Calculated properties

Within PBE, Mn3Fe9Co4 (#47) (uniaxially strained by +1.5% along [001]) is found to have a density of states within about 0.4 eV of the Fermi level of 0.980 states/eV per atom, a spin polarisation near the Fermi level of 14.84 %, a largest spin moment on one atom of 2.446 μB, an energy relative to the unstrained cell of 1.282 meV/atom and a uniaxial stress, positive in tension of 2.342 GPa.

barium manganese arsenide (BaMn2As2) (#139) (AFM, alternating (001) planes) was studied in PBE, where its density of states within about 0.4 eV of the Fermi level equals 0.739 states/eV per atom, its largest spin moment on one atom equals 2.038 μB and its energy relative to the ferromagnetic start equals 5.12 meV per Mn atom. As measured, BaMn2As2 (ThCr2Si2 type, I4/mmm) has an ordered moment of 3.9 μB (for Mn).

LaAl3C3 (P63/mmc) (at 3 GPa) was studied in BLYP, where its density of states within about 0.4 eV of the Fermi level equals 0.164 states/eV per atom.

Sb3O7F (#65) was studied in PW91 (remark: doubtful), where its density of states within about 0.4 eV of the Fermi level equals 0.133 states/eV per atom.